Calculated properties

## Sc₂NiP (space group Amm2, orthorhombic)
AM05 results
formation energy from the elements: -1.04 eV atom⁻¹

## Sn₂Ge₇Si₃ (space group P3m1, trigonal)
optB88-vdW results
formation energy from the elements: 0.09 eV atom⁻¹

## magnesium antimonate (space group P-31m, trigonal)
r2SCAN results
remark: doubtful: two programs disagree under PBEsol
formation energy from the elements: -1.88 eV atom⁻¹
measured: MgSb2O6 (bystromite (tetragonal), P42/mnm): formation enthalpy -1743 kJ/mol (powder, 298.15 K, high-temperature oxide melt solution calorimetry)

## Fr₂CuAgSO₃ (space group Cm, monoclinic)
r2SCAN results
formation energy from the elements: -0.78 eV atom⁻¹

## MoTi (space group Pm-3m, cubic)
PET-OMat-S (machine-learned potential) results
formation energy from the elements: -0.03 eV atom⁻¹

## ordered ZrVSi₀.₂₅Ge₀.₇₅ (space group I4mm, tetragonal)
PBEsol results
formation energy from the elements: -0.76 eV atom⁻¹

## ordered Ga₀.₈Al₀.₂Sb₀.₆As₀.₄ (space group Imm2, orthorhombic)
WC results
remark: doubtful: it includes the strain energy of another functional's geometry
formation energy from the elements: -0.19 eV atom⁻¹

## Pb₃Zn₂S₅ (space group R-3m, rhombohedral)
PBEsol results
formation energy from the elements: -0.50 eV atom⁻¹

## ordered Mg₀.₂₅Hg₀.₃₇₅Zn₀.₃₇₅Se (space group P3m1, trigonal)
optB88-vdW results
remark: doubtful: it includes the strain energy of another functional's geometry
formation energy from the elements: -0.60 eV atom⁻¹

## CaCuSi₃ (space group I4mm, tetragonal)
r2SCAN results
formation energy from the elements: -0.27 eV atom⁻¹

## CaGa₂Sb₂O₇ (space group R32, rhombohedral)
RPA@r²SCAN results
formation energy from the elements: -2.02 eV atom⁻¹

## Ba2IrNi (space group R3m)
MACE-MPA-0 (machine-learned potential) results
remark: doubtful: it includes the strain energy of another functional's geometry
formation energy from the elements: -0.14 eV atom⁻¹

## AgIn3 (space group P4/mmm)
PBEsol results
formation energy from the elements: 0.00 eV atom⁻¹

## SrMoIr (space group P4/nmm, tetragonal)
LDA results
formation energy from the elements: -0.03 eV atom⁻¹

## InSbS3 (space group Cmc21)
r²SCAN+D3(BJ)-ATM results
formation energy from the elements: -0.55 eV atom⁻¹

## ZrPt₂S₅Se (space group P3m1, trigonal)
LDA results
remark: doubtful: it includes the strain energy of another functional's geometry
formation energy from the elements: -0.86 eV atom⁻¹

## InNiVBr₆ (space group P312, trigonal)
optB86b-vdW results
remark: not the ground state; doubtful: it includes the strain energy of another functional's geometry
formation energy from the elements: -0.89 eV atom⁻¹

## Cu3VS3Se (space group R3m)
MACE-MPA-0 (machine-learned potential) results
formation energy from the elements: -0.58 eV atom⁻¹

## yttrium orthoscandate (space group Imma, orthorhombic)
optB88-vdW results
remark: doubtful: it includes the strain energy of another functional's geometry
formation energy from the elements: -3.85 eV atom⁻¹

## Ba2Cu3 (space group R-3m)
MACE-MPA-0 (machine-learned potential) results
formation energy from the elements: 0.04 eV atom⁻¹

## Ag₂AuCu₅ (space group Cmmm, orthorhombic)
PBEsol results
formation energy from the elements: 0.05 eV atom⁻¹

## YCuSi (space group P-6m2, hexagonal)
HSE06 results
remark: doubtful: it includes the strain energy of another functional's geometry
formation energy from the elements: -0.69 eV atom⁻¹

## NaLiTe (space group Pnma, orthorhombic)
PBEsol results
formation energy from the elements: -0.99 eV atom⁻¹

## ordered In₀.₇₅Ga₀.₂₅N (space group R-3m, rhombohedral)
PBEsol results
formation energy from the elements: 0.13 eV atom⁻¹

## Al₅Bi₂As₂Sb (space group R3m, rhombohedral)
PBEsol results
formation energy from the elements: -0.10 eV atom⁻¹

## TiS3 (space group P21/m)
BEEF-vdW results
formation energy from the elements: -1.04 eV atom⁻¹

## IrAgCu₂ (space group Pmm2, orthorhombic)
HSE06 results
formation energy from the elements: 0.28 eV atom⁻¹

## SrCa3Pt4Ga2 (space group C2)
PBEsol results
formation energy from the elements: -0.89 eV atom⁻¹

## ordered AlClI₁.₅Br₀.₅ (space group P1, triclinic)
MACE-MPA-0+D3(BJ) (machine-learned potential) results
formation energy from the elements: -1.26 eV atom⁻¹

## Ta₂Nb₃Mn (space group R-3m, rhombohedral)
r²SCAN+rVV10 results
formation energy from the elements: 0.08 eV atom⁻¹

## CdIn₂SnO₆ (space group R-3, rhombohedral)
TM results
formation energy from the elements: -1.59 eV atom⁻¹

## AlB2-type tantalum diboride
PBEsol results
formation energy from the elements: -0.71 eV atom⁻¹
measured: formation enthalpy -209.2 kJ/mol (hexagonal, 298 K)